L12 TiZn3 [Pm-3m] | DFT (PBE) | B$_0$: 100 GPa
In2ThF6 [P-62m] | hybrid DFT (HSE06) | net magnetic moment μ: 0.00 Bohr magnetons per atom
Mg$_5$B$_6$O$_{14}$ [P$\bar{1}$] | PBE0 | theoretical minimum direct energy gap: 7.87 eV | theoretical density: 2.81 g cm⁻³ | decomposition energy ΔE$_d$ (compound minus competing phases): 23 meV/atom
SrZrSiO5 [C2/c] | r2SCAN+rVV10 | E$_{form}$: -3.48 eV/atom
ZnMn$_4$O$_5$ [I$\bar{4}$], start: HSE06 | G0W0@HSE06 | G0W0 quasiparticle band gap with an HSE06 starting point: 2.44 eV | spin-conserving E$_g$^dir (G0W0/HSE06): 2.50 eV | spin splitting of the conduction band edge (HSE06+G0W0): 0.00 eV | VBM spin splitting (G0W0, HSE06 starting point): 0.00 eV
LaAgOSe [P4/nmm] | hybrid DFT (HSE06) | theoretical minimum direct energy gap: 2.17 eV
Zn2P2S6 [C2/m] | hybrid DFT (HSE06) | theoretical energy band gap: 3.15 eV [expt.: band gap = 3.5 eV]
CsCu$_2$H$_3$ [Cmcm] | DFT (r2SCAN) | theoretical density: 4.20 g cm⁻³ | decomposition energy ΔE$_d$ (compound minus competing phases): 33 meV/atom | atomization energy per atom: 2.68 eV/atom
Sr$_4$Cr$_5$O$_9$ [Cmmm] | DFT (r2SCAN) | theoretical density: 5.14 g cm⁻³ | atomization energy per atom: 5.24 eV/atom
SrIr$_3$GaSi [P$\bar{6}$m2] | DFT (r2SCAN) | theoretical density: 12.21 g cm⁻³ | decomposition energy ΔE$_d$ (compound minus competing phases): 5 meV/atom | atomization energy per atom: 5.80 eV/atom | electronic DOS g(E$_F$): 0.47 per eV per atom
CeCrTaO$_6$ [Cm] | DFT (PBE) | net magnetic moment μ: 0.33 Bohr magnetons per atom
RbRuO$_3$ [P6$_3$/mmc] | DFT (r2SCAN) | theoretical minimum direct energy gap: 1.23 eV
RhAs [Pnma] | DFT (r2SCAN) | theoretical density: 9.46 g cm⁻³ | decomposition energy ΔE$_d$ (compound minus competing phases): 23 meV/atom | atomization energy per atom: 4.68 eV/atom | electronic DOS g(E$_F$): 0.43 per eV per atom [expt.: density = 9.72 g/cm³ (cherepanovite)]
CuCrO$_2$ (copper(I) chromite) [R$\bar{3}$m] | a learned potential, Reuss's bound at 300 K, on a structure that the potential relaxed and DFT didn't | K$_R$ (300 K, MLIP): 158.6 GPa [expt.: bulk modulus = 156 GPa (3-layer polytype, powder, synchrotron XRD in diamond anvil cell)]
Li$_2$ZnO$_2$ [P$\bar{4}$2m] | r2SCANh | theoretical energy band gap: 4.05 eV
CaSiN2 [P212121] | hybrid DFT (HSE06) | theoretical minimum direct energy gap: 5.50 eV [expt.: CaSiN2 (orthorhombic, Pbca): optical gap = 4.16 eV (approximate value, diffuse reflection spectrum)]
EuCo$_5$P$_3$ [Cmcm] | DFT (PBE) | theoretical energy band gap: 0.00 eV
C15 NbCr2 [Fd-3m] | DFT (r2SCAN) | B$_0$: 243 GPa [expt.: bulk modulus = 229.4 GPa (experiment quoted from Chu et al. 1995)]
CoGa2Se4 [I-4] | DFT (r2SCAN) | volume: 23.9 Å³ per atom
Mn2TeO6 [Pmn21] | DFT (PBE) | theoretical density: 4.83 g cm⁻³ | decomposition energy ΔE$_d$ (compound minus competing phases): 170 meV/atom | atomization energy per atom: 4.50 eV/atom [expt.: Mn2TeO6 (trirutile, P42/mnm): density = 5.72 g/cm³ (powder, X-ray density)]
F₆Mo₃Rb [C2/m] | r2SCAN+U | net magnetic moment μ: 0.00 Bohr magnetons per atom
MnP-type iridium monosilicide | DFT (r2SCAN) | theoretical density: 12.95 g cm⁻³ | decomposition energy ΔE$_d$ (compound minus competing phases): -28 meV/atom | atomization energy per atom: 6.63 eV/atom | electronic DOS g(E$_F$): 0.35 per eV per atom [expt.: density = 13.067 g/cm³ (MnP type, X-ray density)]
ScPd2Au7 [Cmmm] | DFT (r2SCAN) | volume: 17.1 Å³ per atom
KRh2Ge2 [I4/mmm] | DFT (r2SCAN) | volume: 20.2 Å³ per atom